Simulation summary

Task: estimate the PET-OMat-S+D3(BJ) (machine-learned potential) result for Li2HfCl6 in #148.
Answer: Hill-averaged shear modulus GH 12.48 GPa, Hill-averaged Young's modulus 30.75 GPa, single-crystal elastic constant C11 52.13 GPa, single-crystal elastic constant C12 14.22 GPa, single-crystal elastic constant C13 5.15 GPa and single-crystal elastic constant C33 28.67 GPa

Task: estimate the r2SCAN+SOC result for HfTaIn4 in #123.
Answer: V/N 22 Å³ per atom

Task: estimate the r2SCAN+rVV10 result for V2Ru in #164.
Answer: V/N 13 Å³ per atom

Task: estimate the PBEsol result for CaCo2SiSb in #42.
Answer: calculated band-gap energy 0.0 eV

Task: estimate the PET-MAD-S 1.6 (machine-learned potential) result for Hf8Ir2AgAu in I4/mmm.
Answer: heat of formation -0.5 eV atom⁻¹

Q: What does r²SCAN give for ZrTaAg in #129?
A: The V/N is 19 Å³ per atom.

Task: estimate the r²SCAN result for Sr2CN2F2 in #164 (+1% strain along [1-100], no Poisson relaxation) (remark: without LO-TO splitting).
Answer: highest optical phonon frequency at Γ 2114 1/cm

Q: What does r²SCAN give for CsCl-type LiPd in #221 ((111) biaxial strain, ε = +3%)?
A: The DOS within ~0.2 eV of EF is 0.286 states/eV per atom, the Fermi velocity averaged over the Fermi surface is 8.708 10⁵ m/s, the energy difference ΔE with respect to the unstrained lattice is 10.75 meV/atom and the average in-plane stress (σxx + σyy)/2 (tensile > 0) is 4.328 GPa.

Task: estimate the PBEsol result for Y2HfN3 in I4/mmm.
Answer: ρ(300 K) 16 uOhm cm

Task: estimate the MGGAC result for Ca4As2HBr in #166 (at the lattice parameters of Sr4As2HBr).
Answer: calculated band-gap energy 2.4 eV

Task: estimate the PBEsol result for ZnAlAsSe in R3m (-1% biaxial strain in the (0001) plane).
Answer: energy difference ΔE with respect to the unstrained lattice 2.367 meV/atom and average in-plane stress (σxx + σyy)/2 (tensile > 0) -1.487 GPa

Task: estimate the optB88-vdW result for Sc2IrPd in #123.
Answer: heat of formation -1.0 eV atom⁻¹

As measured, NiS (R3m) has a highest zone-centre phonon of 370 cm⁻¹ (Raman).
Task: estimate the HSEsol result for α-NiS in #194 (remark: without LO-TO splitting).
Answer: highest optical phonon frequency at Γ 295 1/cm

Q: What does HSE06 give for L12 NbRu3 in #221 (remark: without LO-TO splitting)?
A: The highest optical phonon frequency at Γ is 203 1/cm.

Q: What does HSE03 give for MgMnCo2 in #123 ((001) biaxial strain, ε = -1.5%) (remark: doubtful: it relaxed to a cell whose proportions differ from the given one's by over 8%)?
A: The DOS within ~0.2 eV of EF is 0.463 states/eV per atom, the near-EF spin polarization is -35.32 %, the maximum spin magnetic moment on a single atom is 4.084 Bohr magnetons, the energy difference ΔE with respect to the unstrained lattice is 2.325 meV/atom and the average in-plane stress (σxx + σyy)/2 (tensile > 0) is -1.659 GPa.

Task: estimate the rVV10 result for Hf3PtS3Se5 in #156 (+2% biaxial strain in (0001), no Poisson relaxation).
Answer: lowest q = 0 optical phonon frequency ν_opt (minus sign if imaginary) 14.67 1/cm

Q: What does PET-OMat-S (machine-learned potential) give for Sc2ZrPt3 in Immm?
A: The V/N is 19 Å³ per atom.

Q: What does PBEsol give for In3Al2P2Sb3 in #160?
A: The Hill-averaged shear modulus GH is 26.44 GPa, the Hill-averaged Young's modulus is 68.31 GPa, the single-crystal elastic constant C11 is 94.12 GPa, the single-crystal elastic constant C12 is 38.03 GPa, the single-crystal elastic constant C13 is 31.02 GPa and the single-crystal elastic constant C33 is 103.8 GPa.

Task: estimate the HSE06 result for MgCd5S6 in Cm (-3.6% biaxial strain in the (010) plane).
Answer: calculated minimum direct energy gap 2.363 eV

Q: What does r²SCAN give for Sc4Ru3In in P4/mmm?
A: The calculated band-gap energy is 0.0 eV.

Experiment gives RuN2 (Pnnm) a = 4.073, b = 4.888, c = 2.707 Å (on the paper's own axes).
Q: What does PBEsol give for marcasite-type RuN2?
A: The cell parameter a is 4.061 Å, the unit-cell parameter b is 4.858 Å, the length of lattice vector c is 2.673 Å, the density ρ is 8.128 g cm⁻³, the average nearest-neighbour interatomic distance is 1.575 Å and the smallest first-neighbour distance of ruthenium is 2.042 Å.

Task: estimate the SCAN+rVV10 result for Ba2SbNbO6 in #12.
Answer: V/N 15 Å³ per atom

Q: What does r²SCAN give for LiMgAuSe2 in #49?
A: The density ρ is 5.657 g cm⁻³, the average nearest-neighbour interatomic distance is 2.530 Å, the cell parameter a is 5.403 Å, the unit-cell parameter b is 6.267 Å, the length of lattice vector c is 6.695 Å and the average distance from the Li site to its 12 nearest neighbors is 3.222 Å.

Q: What does LDA give for VRh3 in Pm-3m (-2.4% uniaxial strain along [001]) (remark: without LO-TO splitting)?
A: The highest optical phonon frequency at Γ is 253 1/cm.